Computed values

## cubic VFeSb, at 4 GPa
DFT (PBEsol) results
length of lattice vector a: 5.682 angstrom
density: 8.277 g/cm3
average nearest-neighbor distance ⟨dNN⟩: 2.460 angstrom
d_min(Fe–first shell): 2.460 angstrom
distance from Fe to its farthest first-shell neighbor: 2.460 angstrom
change in cell volume: -2.112 %
experiment: VFeSb (MgAgAs type (half-Heusler), F-43m) at ambient pressure: a = 5.823 Å

## trigonal CaZn2Sb2 in P-3m1, (0001) biaxial strain, ε = -1.5%
r2SCAN meta-GGA results
length of lattice vector a: 4.374 angstrom
c-axis lattice parameter: 7.531 angstrom
density: 5.513 g/cm3
average nearest-neighbor distance ⟨dNN⟩: 2.769 angstrom
d_min(Zn–first shell): 2.664 angstrom
distance from Zn to its farthest first-shell neighbor: 2.786 angstrom
experiment: unstrained CaZn2Sb2 (P-3m1): a = 4.441, c = 7.464 Å (diffraction)

## fluorite-type SrCl2 in Fm-3m
DFT (PBEsol) results
length of lattice vector a: 6.916 angstrom
density: 3.182 g/cm3
average nearest-neighbor distance ⟨dNN⟩: 2.995 angstrom
average bond length from Sr to its 8 closest atoms: 2.995 angstrom
experiment: a = 6.974 Å (295 K), density = 3.052 g/cm³ (fluorite, 300 K, X-ray density)

## CsCl-type CsI
DFT (PBEsol) results
length of lattice vector a: 4.513 angstrom
density: 4.694 g/cm3
average nearest-neighbor distance ⟨dNN⟩: 3.908 angstrom
average bond length from Cs to its 8 closest atoms: 3.908 angstrom
experiment: a = 4.568 Å (298 K), density = 4.526 g/cm³

## trigonal BeZnS2 in P3m1
DFT (PBEsol) results
length of lattice vector a: 3.594 angstrom
c-axis lattice parameter: 5.955 angstrom
density: 3.453 g/cm3
average nearest-neighbor distance ⟨dNN⟩: 2.155 angstrom
d_min(Zn–first shell): 2.270 angstrom
distance from Zn to its farthest first-shell neighbor: 2.301 angstrom

## ScAlN2 in P-4m2
DFT (PBEsol) results
length of lattice vector a: 3.251 angstrom
c-axis lattice parameter: 4.644 angstrom
density: 3.382 g/cm3
average nearest-neighbor distance ⟨dNN⟩: 1.966 angstrom
d_min(Sc–first shell): 2.067 angstrom
distance from Sc to its farthest first-shell neighbor: 2.067 angstrom

## rock-salt HfC in Fm-3m
DFT (PBEsol) results
length of lattice vector a: 4.607 angstrom
density: 12.94 g/cm3
average nearest-neighbor distance ⟨dNN⟩: 2.304 angstrom
average bond length from Hf to its 6 closest atoms: 2.304 angstrom
experiment: a = 4.636 Å (B1 (NaCl), MC_x), density = 12.7 g/cm³ (ceramic, 298 K)

## bulk Janus 2H-MoSSe, (0001) biaxial strain, ε = +2%
rev-vdW-DF2 results
length of lattice vector a: 3.298 angstrom
c-axis lattice parameter: 12.53 angstrom
density: 5.821 g/cm3
average nearest-neighbor distance ⟨dNN⟩: 2.470 angstrom
d_min(Se–first shell): 2.548 angstrom
distance from Se to its farthest first-shell neighbor: 2.548 angstrom

## rhombohedral CaCN2 in R-3m
DFT (PBEsol) results
length of lattice vector a: 3.653 angstrom
c-axis lattice parameter: 14.78 angstrom
density: 2.336 g/cm3
average nearest-neighbor distance ⟨dNN⟩: 1.536 angstrom
d_min(C–first shell): 1.235 angstrom
distance from C to its farthest first-shell neighbor: 1.235 angstrom
experiment: a = 3.701, c = 14.714 Å (diffraction), density = 2.29 g/cm³ (hexagonal, 298 K)

## rhombohedral Y2C in R-3m
DFT (PBEsol) results
length of lattice vector a: 3.562 angstrom
c-axis lattice parameter: 18.27 angstrom
density: 4.710 g/cm3
average nearest-neighbor distance ⟨dNN⟩: 2.453 angstrom
d_min(C–first shell): 2.453 angstrom
distance from C to its farthest first-shell neighbor: 2.453 angstrom
experiment: a = 3.617, c = 17.96 Å (anti-CdCl2 type)

## orthorhombic HfZrTi2N4 in Cmmm
DFT (PBEsol) results
length of lattice vector a: 6.220 angstrom
b: 8.768 angstrom
c-axis lattice parameter: 3.106 angstrom
density: 8.264 g/cm3
average nearest-neighbor distance ⟨dNN⟩: 2.185 angstrom

## Al in I4/mmm
r2SCAN meta-GGA results
length of lattice vector a: 2.807 angstrom
c-axis lattice parameter: 4.037 angstrom
density: 2.818 g/cm3
average nearest-neighbor distance ⟨dNN⟩: 2.807 angstrom
average bond length from Al to its 12 closest atoms: 2.823 angstrom
experiment: Al (phase not stated): density = 2.7 g/cm³ (4.2 K, 99.7% purity)

## hexagonal ScAuGe in P63mc, (0001) biaxial strain, ε = -0.5%
DFT (PBEsol) results
length of lattice vector a: 4.289 angstrom
c-axis lattice parameter: 6.812 angstrom
density: 9.627 g/cm3
average nearest-neighbor distance ⟨dNN⟩: 2.650 angstrom
d_min(Sc–first shell): 2.819 angstrom
distance from Sc to its farthest first-shell neighbor: 3.406 angstrom
experiment: unstrained ScAuGe (P63mc): a = 4.308 Å (Guinier powder X-ray diffraction)

## rhombohedral Li8SnO6 in R-3
DFT (PBEsol) results
length of lattice vector a: 5.457 angstrom
c-axis lattice parameter: 15.28 angstrom
density: 3.418 g/cm3
average nearest-neighbor distance ⟨dNN⟩: 1.923 angstrom
experiment: a = 5.461, c = 15.278 Å (neutron diffraction)

## hexagonal LaRu3B2 in P6/mmm
DFT (PBEsol) results
length of lattice vector a: 5.547 angstrom
c-axis lattice parameter: 2.994 angstrom
density: 9.653 g/cm3
average nearest-neighbor distance ⟨dNN⟩: 2.326 angstrom
average bond length from La to its 20 closest atoms: 3.151 angstrom
experiment: a = 5.605, c = 3.006 Å (diffraction)

## A7 Sb, uniaxial strain ∥ [1-100]: +0.5%
DFT (PBEsol) results
length of lattice vector a: 4.334 angstrom
c-axis lattice parameter: 11.05 angstrom
density: 6.773 g/cm3
average nearest-neighbor distance ⟨dNN⟩: 2.925 angstrom
d_min(Sb–first shell): 2.925 angstrom
distance from Sb to its farthest first-shell neighbor: 3.301 angstrom
experiment: unstrained Sb (trigonal, R-3m): a = 4.307, c = 11.273 Å, density = 6.691 g/cm³ (single crystal, 298 K)

## BaHg in Pm-3m
DFT (PBEsol) results
length of lattice vector a: 4.087 angstrom
density: 8.219 g/cm3
average nearest-neighbor distance ⟨dNN⟩: 3.540 angstrom
experiment: a = 4.133 Å (CsCl type)

## GaBP2 in R3m
DFT (PBEsol) results
length of lattice vector a: 3.508 angstrom
c-axis lattice parameter: 17.58 angstrom
density: 3.788 g/cm3
average nearest-neighbor distance ⟨dNN⟩: 2.067 angstrom
d_min(B–first shell): 1.955 angstrom
distance from B to its farthest first-shell neighbor: 2.112 angstrom

## cubic antiperovskite Sr3NBi
DFT (PBEsol) results
length of lattice vector a: 5.180 angstrom
density: 5.806 g/cm3
average nearest-neighbor distance ⟨dNN⟩: 2.804 angstrom
experiment: a = 5.207 Å (cubic antiperovskite)

## rock-salt MgS
DFT (PBEsol) results
length of lattice vector a: 5.178 angstrom
density: 2.696 g/cm3
average nearest-neighbor distance ⟨dNN⟩: 2.589 angstrom
average bond length from S to its 6 closest atoms: 2.589 angstrom
experiment: a = 5.203 Å (powder, X-ray diffraction), density = 2.68 g/cm³ (pycnometry)

## layered LiCoO2 in R-3m
DFT (PBEsol) results
length of lattice vector a: 2.815 angstrom
c-axis lattice parameter: 13.82 angstrom
density: 5.143 g/cm3
average nearest-neighbor distance ⟨dNN⟩: 1.952 angstrom
d_min(Co–first shell): 1.908 angstrom
distance from Co to its farthest first-shell neighbor: 1.908 angstrom
experiment: a = 2.819, c = 14.069 Å (α-NaFeO2 type), density = 5.1 g/cm³ (layered, theoretical density)

## tetragonal TaSiC2 in P-4m2
DFT (PBEsol) results
length of lattice vector a: 3.204 angstrom
c-axis lattice parameter: 4.762 angstrom
density: 7.915 g/cm3
average nearest-neighbor distance ⟨dNN⟩: 1.962 angstrom

## hawleyite (CdS), (111) biaxial strain, ε = -1.5%
DFT (PBEsol) results
length of lattice vector a: 5.803 angstrom
density: 4.913 g/cm3
average nearest-neighbor distance ⟨dNN⟩: 2.512 angstrom
d_min(Cd–first shell): 2.512 angstrom
distance from Cd to its farthest first-shell neighbor: 2.516 angstrom
lattice strain Δd/d0 of the (111) planes: 1.354 %
experiment: unstrained CdS (cubic, F-43m): density = 4.82 g/cm³; unstrained CdS (zincblende, F-43m): a = 5.83 Å (300 K)

## half-Heusler ScPdSb in F-43m, at 3 GPa
DFT (PBEsol) results
length of lattice vector a: 6.241 angstrom
density: 7.462 g/cm3
average nearest-neighbor distance ⟨dNN⟩: 2.703 angstrom
d_min(Sc–first shell): 2.703 angstrom
distance from Sc to its farthest first-shell neighbor: 2.703 angstrom
change in cell volume: -2.482 %